Relaxed structures from a DFT study of Pb on Ta's site in Ta3N5 (Cmcm)

They can include metastable forms and reference structures, such as a clean host or a free molecule. Learned potentials proposed many of the starting structures, and made any amorphous part.

A periodic cell (N50PbTa29, charge +1), relaxed in HSE06 with forces of up to 0.59 eV/Å left:
80
Lattice="0 -10.2616 0 0 0 10.2984 -9.6807 -5.1308 0" pbc="T T T"
Ta -7.723 -11.599 0.597
Ta -3.865 -11.606 0.585
Ta -9.617 -6.451 0.557
Ta -5.748 -6.449 0.577
N -5.793 -12.21 0.739
N -7.69 -7.066 0.734
Ta -1.904 -6.516 0.676
N -1.9 -1.962 0.736
N -9.647 -12.214 0.76
N -3.844 -7.102 0.766
N -9.643 -14.894 1.17
N -3.876 -9.76 1.2
N -7.682 -9.741 1.191
N -1.987 -4.651 1.227
N -5.789 -4.624 1.181
Ta -7.62 -8.255 2.538
N -9.644 -7.562 2.48
N -1.911 -7.575 2.543
Ta -5.825 -3.114 2.54
Ta -2.006 -3.093 2.506
N -3.874 -2.415 2.518
N -7.736 -12.709 2.556
Ta -3.823 -8.275 2.609
N -5.737 -7.569 2.575
Ta -9.65 -13.429 2.665
N -0.002 -9.872 3.873
N -7.717 -9.727 3.924
N -5.69 -4.633 3.912
N -1.872 -4.599 3.87
N -3.7 -9.779 3.954
Ta -9.661 -6.616 4.178
N -5.807 -12.239 4.304
N -7.688 -7.041 4.324
N -0.005 -7.038 4.313
N -1.947 -2.022 4.338
Ta -1.865 -6.384 4.385
Ta -7.78 -11.623 4.53
Ta -3.912 -11.637 4.504
N -3.782 -7.164 4.454
Ta -5.735 -6.462 4.52
Ta -7.774 -8.81 5.725
Ta -4.008 -8.963 5.815
Ta -5.742 -3.693 5.757
Ta -1.896 -3.721 5.766
N -7.602 -13.263 5.904
N -5.857 -8.258 5.924
N -3.791 -3.105 5.88
N -0.002 -2.884 5.88
Pb -9.222 -14.703 6.215
N -4.369 -10.777 6.276
N -7.819 -10.647 6.348
N -1.874 -5.698 6.262
N -5.838 -5.566 6.342
N -1.99 -9.749 6.521
N -1.87 -10.853 6.993
N -3.757 -7.789 7.59
N -5.736 -12.902 7.725
Ta -7.693 -12.162 7.694
Ta -3.772 -12.196 7.696
N -7.751 -7.715 7.734
Ta -5.783 -7.092 7.699
N -1.911 -2.982 7.747
N -9.654 -12.785 7.788
Ta -1.838 -6.963 7.841
Ta -0.055 -2.019 7.809
N -9.643 -5.553 9.017
N -7.683 -10.675 9.077
N -3.785 -10.7 9.058
N -5.732 -5.571 9.05
N -1.874 -5.585 9.12
N -7.704 -13.362 9.502
N -9.656 -8.244 9.512
N -5.746 -8.244 9.465
N -3.84 -3.095 9.528
Ta -7.68 -8.828 9.647
N -1.912 -8.256 9.559
Ta -5.781 -3.698 9.626
Ta -9.643 -13.923 9.705
Ta -3.823 -8.85 9.686
Ta -1.95 -3.702 9.709

A periodic cell (N50PbTa29, charge -1), relaxed in HSE06 with forces of up to 0.17 eV/Å left:
80
Lattice="0 -10.2616 0 0 0 10.2984 -9.6807 -5.1308 0" pbc="T T T"
Ta -7.742 -11.639 0.63
Ta -3.871 -11.63 0.619
Ta -9.677 -6.498 0.589
Ta -5.804 -6.499 0.62
Ta -1.932 -6.506 0.633
N -0.002 -7.101 0.749
N -5.808 -12.235 0.765
N -7.747 -7.098 0.761
N -3.876 -7.104 0.763
N -1.938 -1.968 0.763
N -7.74 -9.789 1.225
N -3.892 -9.779 1.221
N -0.005 -9.782 1.182
N -1.947 -4.655 1.228
N -5.8 -4.647 1.221
N -0.004 -2.482 2.547
N -7.743 -12.701 2.563
Ta -7.746 -8.261 2.566
Ta -0.016 -8.269 2.576
Ta -3.89 -8.247 2.57
N -5.811 -7.562 2.556
N -1.948 -7.573 2.56
Ta -5.822 -3.115 2.576
Ta -1.962 -3.128 2.568
N -3.879 -2.431 2.56
N 0 -9.857 3.8
N -7.712 -9.777 3.925
N -3.881 -9.779 3.931
N -5.799 -4.647 3.934
N -1.965 -4.647 3.925
N -0.004 -7.026 4.311
N -5.801 -12.233 4.366
N -7.733 -7.12 4.354
N -3.884 -7.103 4.36
Ta -9.68 -6.536 4.429
N -1.95 -1.991 4.359
Ta -7.753 -11.633 4.527
Ta -3.868 -11.638 4.534
Ta -5.81 -6.505 4.537
Ta -1.93 -6.502 4.529
Ta -7.739 -8.9 5.755
Ta -3.881 -8.889 5.752
Ta -5.794 -3.755 5.759
Ta -1.931 -3.765 5.753
N -7.669 -13.345 5.934
Pb 0.001 -8.956 5.88
N -9.675 -8.373 5.904
N -5.802 -8.258 5.915
N -2.007 -8.213 5.939
N -3.867 -3.128 5.914
N -9.677 -5.84 6.338
N -7.694 -10.731 6.37
N -3.844 -10.737 6.367
N -5.827 -5.605 6.368
N -1.984 -5.599 6.368
N -5.778 -12.939 7.745
Ta -3.849 -12.268 7.724
N -7.729 -7.874 7.739
Ta -9.669 -7.198 7.716
Ta -5.803 -7.139 7.727
N -1.936 -2.736 7.738
N -9.677 -12.825 7.839
Ta -7.7 -12.232 7.758
N -3.89 -7.814 7.752
Ta -1.952 -7.1 7.762
N -9.674 -5.616 9.045
N -7.707 -10.727 9.095
N -3.861 -10.735 9.078
N -5.805 -5.605 9.076
N -1.967 -5.595 9.096
N -7.726 -13.418 9.543
N -1.946 -8.287 9.545
N -9.678 -8.305 9.577
N -5.808 -8.27 9.551
N -3.867 -3.139 9.55
Ta -7.744 -8.874 9.689
Ta -3.88 -8.884 9.681
Ta -0.001 -8.881 9.663
Ta -5.804 -3.756 9.684
Ta -1.942 -3.745 9.692

A periodic cell (N50PbTa29, charge -2, net moment 1 μB), relaxed in HSE06 with forces of up to 0.15 eV/Å left:
80
Lattice="0 -10.2616 0 0 0 10.2984 -9.6807 -5.1308 0" pbc="T T T"
Ta -7.737 -11.639 0.624
Ta -3.866 -11.628 0.626
Ta -9.679 -6.498 0.582
Ta -5.809 -6.499 0.628
Ta -1.934 -6.51 0.627
N -0.001 -7.095 0.746
N -5.805 -12.232 0.766
N -7.75 -7.093 0.762
N -3.879 -7.102 0.764
N -1.937 -1.962 0.762
N -7.739 -9.793 1.232
N -3.899 -9.777 1.226
N -0.003 -9.777 1.156
N -1.953 -4.663 1.23
N -5.79 -4.646 1.224
N -0.006 -2.512 2.522
N -7.736 -12.709 2.56
Ta -7.752 -8.272 2.568
Ta -0.016 -8.258 2.578
Ta -3.898 -8.243 2.568
N -5.819 -7.562 2.551
N -1.953 -7.581 2.561
Ta -5.815 -3.111 2.575
Ta -1.959 -3.14 2.569
N -3.872 -2.424 2.554
N -0.001 -9.879 3.74
N -7.704 -9.783 3.926
N -3.883 -9.769 3.936
N -1.974 -4.651 3.923
N -5.797 -4.639 3.934
N -3.902 -7.087 4.345
N -0.002 -7.009 4.288
N -5.783 -12.225 4.351
N -7.737 -7.124 4.35
Ta -9.679 -6.519 4.401
N -1.945 -1.996 4.356
Ta -7.747 -11.651 4.54
Ta -3.858 -11.626 4.538
Ta -5.82 -6.493 4.545
Ta -1.936 -6.517 4.541
Ta -7.749 -8.902 5.742
Ta -1.925 -3.773 5.744
Ta -3.894 -8.863 5.759
Ta -5.779 -3.734 5.761
Pb -9.68 -14.131 5.909
N -7.622 -13.3 5.942
N -9.676 -8.481 5.941
N -5.809 -8.24 5.919
N -2.054 -8.168 5.944
N -3.861 -3.112 5.917
N -9.666 -5.944 6.295
N -7.666 -10.724 6.373
N -3.841 -10.724 6.37
N -5.834 -5.594 6.373
N -2.007 -5.596 6.373
Ta -3.846 -12.26 7.728
Ta -7.695 -12.226 7.738
Ta -9.669 -7.226 7.717
Ta -5.81 -7.134 7.733
Ta -1.952 -7.095 7.749
N -1.94 -2.743 7.746
N -5.755 -12.947 7.767
N -7.727 -7.878 7.751
N -3.912 -7.818 7.778
N -9.674 -12.75 7.878
N -9.677 -5.617 9.025
N -7.684 -10.723 9.101
N -3.863 -10.73 9.08
N -5.808 -5.601 9.081
N -1.985 -5.592 9.102
N -7.721 -13.42 9.544
N -1.95 -8.292 9.544
N -9.679 -8.317 9.591
N -5.815 -8.265 9.565
N -3.861 -3.131 9.564
Ta -7.743 -8.88 9.692
Ta -3.886 -8.879 9.679
Ta -0.001 -8.875 9.654
Ta -5.8 -3.75 9.681
Ta -1.946 -3.748 9.692

A periodic cell (N50PbTa29, charge -3), relaxed in HSE06 with forces of up to 0.17 eV/Å left:
80
Lattice="0 -10.2616 0 0 0 10.2984 -9.6807 -5.1308 0" pbc="T T T"
Ta -7.73 -11.644 0.628
Ta -3.858 -11.628 0.639
Ta -9.675 -6.497 0.586
Ta -5.806 -6.497 0.642
Ta -1.929 -6.512 0.633
N -9.677 -12.224 0.759
N -5.799 -12.234 0.779
N -7.747 -7.087 0.769
N -3.873 -7.1 0.774
N -1.931 -1.955 0.769
N 0 -9.767 1.143
N -7.733 -9.803 1.244
N -3.899 -9.778 1.239
N -1.953 -4.669 1.241
N -5.774 -4.647 1.238
N -5.818 -7.571 2.547
N -0.002 -2.539 2.496
N -7.728 -12.719 2.574
Ta -7.743 -8.29 2.572
Ta -0.012 -8.257 2.603
Ta -3.898 -8.244 2.573
N -1.952 -7.588 2.574
Ta -1.958 -3.157 2.575
Ta -5.806 -3.112 2.585
N -3.862 -2.425 2.557
N 0 -9.897 3.714
N -7.697 -9.791 3.933
N -3.878 -9.762 3.95
N -1.974 -4.657 3.93
N -5.794 -4.636 3.947
N -5.761 -12.217 4.345
N -9.678 -12.129 4.293
N -7.733 -7.141 4.343
N -3.915 -7.074 4.336
Ta -9.671 -6.524 4.358
N -1.935 -2.005 4.359
Ta -7.738 -11.669 4.564
Ta -3.845 -11.618 4.555
Ta -5.825 -6.488 4.561
Ta -1.939 -6.535 4.565
Ta -7.756 -8.91 5.74
Ta -1.912 -3.778 5.742
Ta -3.903 -8.84 5.771
Ta -5.762 -3.712 5.775
N -5.811 -8.224 5.932
N -3.852 -3.095 5.931
Pb -9.674 -14.185 5.977
N -7.57 -13.254 5.961
N -9.672 -8.624 5.992
N -2.103 -8.118 5.963
N -9.607 -6.092 6.238
N -7.609 -10.718 6.388
N -3.831 -10.714 6.381
N -5.838 -5.586 6.382
N -2.052 -5.587 6.385
Ta -3.839 -12.252 7.741
Ta -7.69 -12.21 7.735
Ta -9.661 -7.233 7.724
Ta -5.813 -7.128 7.746
Ta -1.946 -7.078 7.745
N -5.732 -12.959 7.798
N -7.718 -7.885 7.774
N -3.927 -7.821 7.81
N -1.938 -2.74 7.766
N -9.668 -12.627 7.948
N -9.675 -5.618 9.011
N -7.641 -10.718 9.121
N -3.861 -10.725 9.092
N -5.806 -5.597 9.092
N -2.012 -5.585 9.121
N -1.947 -8.295 9.549
N -7.715 -13.423 9.553
N -9.675 -8.334 9.624
N -5.813 -8.259 9.589
N -3.854 -3.122 9.586
Ta -9.679 -14.003 9.653
Ta -7.738 -8.881 9.701
Ta -3.886 -8.872 9.682
Ta -5.794 -3.746 9.685
Ta -1.944 -3.747 9.699

A periodic cell (N50PbTa29, net moment 1 μB), relaxed in HSE06 with forces of up to 0.15 eV/Å left:
80
Lattice="0 -10.2616 0 0 0 10.2984 -9.6807 -5.1308 0" pbc="T T T"
Ta -7.725 -11.636 0.622
Ta -3.866 -11.625 0.616
Ta -9.675 -6.503 0.599
Ta -5.808 -6.495 0.616
Ta -1.948 -6.502 0.625
N -0.001 -7.1 0.748
N -5.799 -12.233 0.762
N -7.748 -7.099 0.764
N -3.882 -7.101 0.761
N -1.933 -1.969 0.767
N -7.742 -9.785 1.214
N -3.886 -9.777 1.22
N -0.003 -9.783 1.233
N -1.943 -4.651 1.217
N -5.803 -4.645 1.22
Ta -0.011 -8.22 2.547
N 0 -2.478 2.549
N -7.737 -12.679 2.561
Ta -7.731 -8.271 2.555
Ta -3.886 -8.25 2.565
N -5.806 -7.572 2.555
N -1.948 -7.546 2.557
Ta -5.819 -3.119 2.571
Ta -1.968 -3.137 2.557
N -3.879 -2.441 2.561
N 0 -9.895 3.718
N -7.737 -9.794 3.924
N -3.875 -9.782 3.929
N -5.802 -4.65 3.932
N -1.932 -4.662 3.926
N -5.799 -12.234 4.37
N -7.727 -7.144 4.354
N -3.884 -7.105 4.364
N -0.002 -7.129 4.35
N -1.953 -2.012 4.358
Ta -7.728 -11.642 4.528
Ta -3.863 -11.64 4.532
Ta -9.678 -6.638 4.464
Ta -5.811 -6.508 4.537
Ta -1.952 -6.512 4.527
Ta -7.729 -8.908 5.761
Ta -3.883 -8.9 5.752
Ta -5.792 -3.764 5.758
Ta -1.943 -3.774 5.756
N -7.658 -13.352 5.943
Pb 0 -8.9 5.921
N -9.675 -8.334 5.886
N -5.803 -8.266 5.916
N -2.019 -8.218 5.946
N -3.866 -3.136 5.917
N -9.675 -5.784 6.281
N -7.702 -10.737 6.369
N -3.845 -10.744 6.364
N -5.827 -5.612 6.364
N -1.987 -5.604 6.367
N -5.774 -12.933 7.75
Ta -3.846 -12.264 7.724
N -7.744 -7.856 7.726
Ta -9.672 -7.152 7.717
Ta -5.81 -7.135 7.726
N -1.924 -2.715 7.726
Ta -7.681 -12.235 7.761
N -3.898 -7.81 7.756
Ta -1.977 -7.101 7.764
N -9.68 -12.844 7.852
N -7.708 -10.723 9.089
N -3.859 -10.734 9.079
N -9.675 -5.592 9.055
N -5.807 -5.604 9.076
N -1.965 -5.591 9.088
N -7.724 -13.412 9.549
N -5.816 -8.27 9.547
N -3.86 -3.141 9.546
N -9.678 -8.266 9.55
N -1.95 -8.28 9.552
Ta -7.743 -8.869 9.68
Ta -3.884 -8.883 9.68
Ta -0.002 -8.86 9.669
Ta -5.799 -3.756 9.684
Ta -1.944 -3.74 9.683

A periodic cell (N50PbTa29, charge +3), relaxed in DD-RSH-CAM with forces of up to 0.31 eV/Å left:
80
Lattice="0 -10.2616 0 0 0 10.2984 -9.6807 -5.1308 0" pbc="T T T"
Ta -7.753 -11.652 0.626
Ta -3.886 -11.632 0.608
Ta -9.639 -6.473 0.608
Ta -5.768 -6.473 0.616
Ta -1.925 -6.549 0.697
N -1.919 -1.982 0.734
N -9.674 -12.261 0.776
N -5.815 -12.251 0.755
N -7.708 -7.104 0.752
N -3.865 -7.12 0.786
N -7.675 -9.788 1.22
N -3.869 -9.781 1.214
N -0.012 -9.793 1.159
N -2.029 -4.663 1.23
N -5.821 -4.646 1.204
Ta -7.649 -8.291 2.545
N -9.669 -7.594 2.473
Ta -2.036 -3.124 2.503
N -3.886 -2.421 2.535
N -7.742 -12.738 2.585
Ta -3.845 -8.295 2.605
N -5.767 -7.561 2.595
N -1.936 -7.603 2.573
Ta -5.821 -3.129 2.553
Ta -9.646 -13.467 2.696
N -9.555 -15.042 3.909
N -7.758 -9.764 3.938
N -3.889 -9.783 3.938
N -5.63 -4.651 3.91
N -1.871 -4.591 3.895
Ta -0.011 -1.51 4.169
N -7.72 -7.08 4.345
N -0.021 -7.053 4.303
N -1.964 -2.012 4.347
N -5.796 -12.262 4.368
Ta -1.869 -6.377 4.403
Ta -7.805 -11.652 4.535
Ta -3.887 -11.617 4.522
N -3.808 -7.171 4.501
Ta -5.761 -6.473 4.471
Ta -7.848 -8.865 5.737
Ta -5.702 -3.677 5.731
Ta -4.15 -8.866 5.802
Ta -1.911 -3.703 5.787
N -7.605 -13.298 5.923
N -5.914 -8.31 5.906
N -3.808 -3.135 5.93
N -0.018 -2.906 5.918
N -1.484 -9.819 5.984
N -1.645 -8.742 6.08
N -1.891 -5.662 6.277
N -6.051 -5.584 6.319
Pb -8.458 -4.937 6.282
N -7.867 -10.698 6.359
N -3.977 -10.747 6.359
N -3.806 -7.791 7.56
N -5.771 -12.939 7.748
Ta -7.774 -12.197 7.72
Ta -3.886 -12.242 7.741
N -7.716 -7.811 7.749
N -1.939 -2.731 7.749
Ta -5.788 -7.108 7.771
Ta -1.853 -6.94 7.85
N -0.008 -7.637 7.856
Ta -9.678 -7.272 7.94
N -0.026 -0.478 8.977
N -7.679 -10.726 9.101
N -3.825 -10.728 9.083
N -5.757 -5.6 9.062
N -1.89 -5.573 9.133
N -7.742 -13.41 9.519
N -5.748 -8.265 9.495
N -9.652 -8.336 9.552
N -1.953 -8.246 9.552
N -3.877 -3.14 9.562
Ta -7.653 -8.899 9.692
Ta -3.835 -8.891 9.716
Ta -0.007 -8.816 9.679
Ta -5.82 -3.724 9.662
Ta -2.001 -3.722 9.737

A periodic cell (N50PbTa29, charge +2, net moment 1 μB), relaxed in DD-RSH-CAM with forces of up to 0.50 eV/Å left:
80
Lattice="0 -10.2616 0 0 0 10.2984 -9.6807 -5.1308 0" pbc="T T T"
Ta -7.733 -11.666 0.636
Ta -3.869 -11.628 0.61
Ta -9.641 -6.484 0.608
Ta -5.768 -6.492 0.623
N -7.713 -7.116 0.746
Ta -1.913 -6.559 0.678
N -1.914 -1.995 0.739
N -9.663 -12.277 0.775
N -5.798 -12.252 0.761
N -3.853 -7.129 0.775
N -9.668 -14.939 1.179
N -7.678 -9.801 1.223
N -3.86 -9.785 1.21
N -5.807 -4.658 1.212
N -2.013 -4.678 1.225
Ta -7.644 -8.294 2.55
N -9.665 -7.598 2.485
Ta -2.025 -3.136 2.512
N -3.875 -2.437 2.54
N -7.735 -12.736 2.583
Ta -3.848 -8.279 2.602
N -5.774 -7.576 2.569
N -1.927 -7.609 2.572
Ta -5.82 -3.131 2.569
Ta -9.656 -13.452 2.702
N -9.592 -15.027 3.925
N -7.723 -9.76 3.945
N -3.9 -9.791 3.933
N -5.694 -4.649 3.919
N -1.888 -4.617 3.903
Ta -0.002 -1.513 4.182
N -7.717 -7.089 4.335
N -0.011 -7.03 4.291
N -1.958 -2.024 4.345
N -5.789 -12.252 4.356
N -3.841 -7.133 4.427
Ta -7.792 -11.643 4.542
Ta -3.888 -11.636 4.526
Ta -5.774 -6.476 4.509
Ta -1.889 -6.4 4.455
Ta -7.806 -8.851 5.745
Ta -5.724 -3.721 5.748
Ta -4.075 -8.905 5.772
Ta -1.903 -3.703 5.787
N -7.596 -13.288 5.913
N -1.54 -9.59 5.914
N -5.876 -8.28 5.911
N -3.812 -3.141 5.926
N 0 -2.904 5.917
N -1.903 -8.483 5.971
N -5.93 -5.593 6.345
N -1.887 -5.638 6.306
Pb -8.799 -4.734 6.308
N -4.024 -10.761 6.364
N -7.847 -10.69 6.369
N -3.809 -7.807 7.623
Ta -3.88 -12.259 7.74
Ta -7.736 -12.198 7.728
N -1.929 -2.735 7.749
N -9.652 -12.861 7.824
N -5.773 -12.943 7.753
N -7.705 -7.825 7.758
Ta -5.767 -7.114 7.752
Ta -1.832 -7.016 7.818
Ta -9.658 -7.277 7.935
N -0.012 -0.496 8.999
N -7.674 -10.736 9.104
N -3.816 -10.744 9.077
N -5.76 -5.61 9.076
N -1.862 -5.602 9.114
N -7.725 -13.415 9.535
N -9.649 -8.354 9.545
N -5.746 -8.281 9.511
N -1.928 -8.265 9.549
N -3.866 -3.159 9.553
Ta -9.666 -13.965 9.7
Ta -7.645 -8.903 9.694
Ta -3.83 -8.898 9.693
Ta -1.987 -3.756 9.723
Ta -5.808 -3.747 9.675

A periodic cell (N50PbTa29, charge +1), relaxed in DD-RSH-CAM with forces of up to 0.58 eV/Å left:
80
Lattice="0 -10.2616 0 0 0 10.2984 -9.6807 -5.1308 0" pbc="T T T"
Ta -7.722 -11.6 0.598
Ta -3.865 -11.608 0.588
Ta -9.615 -6.453 0.558
Ta -5.747 -6.45 0.579
N -5.792 -12.212 0.741
N -7.689 -7.069 0.735
Ta -1.903 -6.516 0.679
N -1.899 -1.964 0.736
N -9.647 -12.215 0.76
N -3.843 -7.103 0.767
N -9.641 -14.894 1.164
N -3.871 -9.762 1.199
N -7.679 -9.743 1.192
N -1.983 -4.651 1.227
N -5.787 -4.626 1.182
Ta -7.618 -8.258 2.538
N -9.643 -7.56 2.481
N -1.911 -7.576 2.545
Ta -5.826 -3.116 2.541
Ta -2.007 -3.095 2.505
N -3.872 -2.417 2.517
N -7.736 -12.713 2.557
Ta -3.823 -8.276 2.61
N -5.737 -7.572 2.574
Ta -9.65 -13.431 2.662
N -0.002 -9.876 3.86
N -7.713 -9.731 3.925
N -5.693 -4.634 3.913
N -1.875 -4.599 3.87
N -3.706 -9.779 3.954
Ta -9.659 -6.619 4.177
N -5.804 -12.24 4.301
N -7.686 -7.046 4.322
N -0.004 -7.039 4.312
N -1.947 -2.024 4.339
N -3.784 -7.162 4.45
Ta -1.865 -6.381 4.387
Ta -7.779 -11.625 4.53
Ta -3.912 -11.636 4.505
Ta -5.736 -6.462 4.52
Ta -7.775 -8.812 5.724
Ta -4.015 -8.96 5.816
Ta -5.741 -3.694 5.758
Ta -1.896 -3.719 5.768
N -7.595 -13.259 5.907
N -5.859 -8.258 5.926
N -3.792 -3.105 5.884
N -0.001 -2.886 5.883
Pb -9.242 -14.684 6.203
N -4.368 -10.776 6.277
N -7.82 -10.647 6.349
N -1.873 -5.696 6.262
N -5.834 -5.567 6.341
N -2.002 -9.752 6.522
N -1.875 -10.844 6.99
N -3.755 -7.788 7.585
N -5.734 -12.902 7.73
Ta -7.693 -12.16 7.694
Ta -3.778 -12.195 7.699
N -7.749 -7.716 7.736
Ta -5.783 -7.09 7.7
N -1.91 -2.976 7.747
N -9.653 -12.776 7.788
Ta -1.839 -6.957 7.843
Ta -0.049 -2.021 7.812
N -9.642 -5.553 9.015
N -7.679 -10.675 9.078
N -3.787 -10.701 9.059
N -5.735 -5.571 9.052
N -1.878 -5.583 9.121
N -7.704 -13.363 9.502
N -9.654 -8.244 9.511
N -5.744 -8.243 9.464
N -3.841 -3.095 9.53
Ta -7.677 -8.829 9.646
N -1.912 -8.254 9.556
Ta -5.783 -3.699 9.627
Ta -9.643 -13.924 9.703
Ta -3.821 -8.851 9.687
Ta -1.951 -3.699 9.706

A periodic cell (N50PbTa29, charge -1), relaxed in DD-RSH-CAM with forces of up to 0.16 eV/Å left:
80
Lattice="0 -10.2616 0 0 0 10.2984 -9.6807 -5.1308 0" pbc="T T T"
Ta -7.741 -11.64 0.632
Ta -3.87 -11.631 0.621
Ta -9.677 -6.498 0.591
Ta -5.804 -6.5 0.622
Ta -1.932 -6.507 0.634
N -0.002 -7.102 0.749
N -5.808 -12.236 0.766
N -7.747 -7.1 0.763
N -3.876 -7.105 0.764
N -1.938 -1.97 0.765
N -7.741 -9.79 1.225
N -3.892 -9.78 1.22
N -0.005 -9.783 1.18
N -1.947 -4.657 1.227
N -5.8 -4.648 1.221
N -0.004 -2.484 2.548
N -7.743 -12.703 2.564
Ta -7.747 -8.264 2.566
Ta -0.017 -8.271 2.575
Ta -3.89 -8.249 2.57
N -5.812 -7.565 2.556
N -1.948 -7.575 2.56
Ta -5.822 -3.118 2.576
Ta -1.963 -3.131 2.568
N -3.879 -2.433 2.56
N 0.001 -9.858 3.798
N -7.713 -9.779 3.925
N -3.881 -9.78 3.932
N -5.798 -4.648 3.934
N -1.964 -4.648 3.926
N -0.004 -7.028 4.312
N -5.801 -12.234 4.364
N -7.734 -7.121 4.353
N -3.885 -7.104 4.358
Ta -9.68 -6.536 4.429
N -1.95 -1.992 4.358
Ta -7.751 -11.633 4.526
Ta -3.867 -11.638 4.532
Ta -5.81 -6.505 4.536
Ta -1.931 -6.503 4.529
Ta -7.739 -8.9 5.756
Ta -3.884 -8.889 5.752
Ta -5.791 -3.756 5.76
Ta -1.931 -3.765 5.754
N -7.662 -13.341 5.935
Pb 0.001 -8.95 5.877
N -9.675 -8.373 5.906
N -5.803 -8.256 5.916
N -2.014 -8.209 5.941
N -3.865 -3.127 5.916
N -9.677 -5.84 6.335
N -7.695 -10.73 6.37
N -3.845 -10.736 6.367
N -5.826 -5.604 6.368
N -1.984 -5.598 6.368
N -5.777 -12.937 7.746
Ta -3.848 -12.265 7.725
N -7.73 -7.873 7.74
Ta -9.668 -7.194 7.716
Ta -5.803 -7.136 7.727
N -1.935 -2.734 7.738
N -9.677 -12.823 7.837
Ta -7.698 -12.23 7.758
N -3.892 -7.812 7.753
Ta -1.953 -7.098 7.762
N -9.673 -5.615 9.046
N -7.707 -10.726 9.096
N -3.861 -10.734 9.078
N -5.805 -5.604 9.077
N -1.966 -5.595 9.096
N -7.726 -13.417 9.542
N -1.946 -8.286 9.543
N -3.866 -3.139 9.55
N -9.678 -8.304 9.576
N -5.809 -8.269 9.55
Ta -7.744 -8.874 9.688
Ta -3.88 -8.884 9.68
Ta -0.001 -8.881 9.662
Ta -5.804 -3.756 9.684
Ta -1.942 -3.745 9.691

A periodic cell (N50PbTa29, charge -2, net moment 1 μB), relaxed in DD-RSH-CAM with forces of up to 0.17 eV/Å left:
80
Lattice="0 -10.2616 0 0 0 10.2984 -9.6807 -5.1308 0" pbc="T T T"
Ta -7.737 -11.639 0.625
Ta -3.865 -11.629 0.627
Ta -9.679 -6.499 0.584
Ta -5.809 -6.499 0.629
Ta -1.934 -6.51 0.628
N -0.001 -7.095 0.747
N -5.805 -12.233 0.767
N -7.75 -7.094 0.763
N -3.878 -7.103 0.765
N -1.936 -1.964 0.763
N -7.74 -9.794 1.232
N -3.898 -9.778 1.226
N -0.004 -9.777 1.155
N -1.953 -4.664 1.229
N -5.79 -4.647 1.223
N -0.006 -2.514 2.523
N -7.737 -12.711 2.56
Ta -7.752 -8.275 2.569
Ta -0.016 -8.26 2.577
Ta -3.899 -8.246 2.568
N -5.819 -7.565 2.55
N -1.953 -7.583 2.561
Ta -5.816 -3.114 2.575
Ta -1.96 -3.143 2.569
N -3.872 -2.426 2.554
N -0.001 -9.879 3.74
N -7.705 -9.784 3.927
N -3.882 -9.77 3.936
N -1.972 -4.653 3.924
N -5.797 -4.641 3.934
N -5.783 -12.226 4.349
N -7.738 -7.125 4.349
N -3.903 -7.088 4.343
N -0.002 -7.012 4.29
Ta -9.679 -6.52 4.4
N -1.945 -1.998 4.355
Ta -7.745 -11.651 4.539
Ta -3.858 -11.626 4.538
Ta -5.82 -6.493 4.544
Ta -1.937 -6.517 4.541
Ta -7.75 -8.902 5.743
Ta -1.925 -3.773 5.745
Ta -3.896 -8.863 5.759
Ta -5.776 -3.735 5.762
Pb -9.68 -14.126 5.907
N -7.621 -13.299 5.942
N -9.676 -8.479 5.944
N -5.81 -8.239 5.921
N -2.055 -8.167 5.945
N -3.86 -3.111 5.918
N -9.666 -5.941 6.292
N -7.668 -10.724 6.373
N -3.841 -10.724 6.37
N -5.834 -5.594 6.373
N -2.005 -5.595 6.372
Ta -3.846 -12.257 7.728
Ta -7.692 -12.223 7.738
Ta -9.668 -7.221 7.718
Ta -5.81 -7.131 7.733
Ta -1.952 -7.093 7.749
N -1.939 -2.741 7.747
N -5.755 -12.946 7.768
N -7.727 -7.876 7.751
N -3.912 -7.816 7.778
N -9.673 -12.75 7.874
N -9.676 -5.615 9.027
N -7.684 -10.723 9.101
N -3.862 -10.73 9.081
N -5.808 -5.6 9.082
N -1.984 -5.592 9.102
N -7.721 -13.418 9.542
N -1.95 -8.291 9.542
N -9.679 -8.315 9.59
N -5.815 -8.265 9.564
N -3.861 -3.13 9.564
Ta -7.744 -8.88 9.69
Ta -3.886 -8.879 9.678
Ta -0.001 -8.874 9.653
Ta -5.8 -3.75 9.679
Ta -1.946 -3.748 9.691
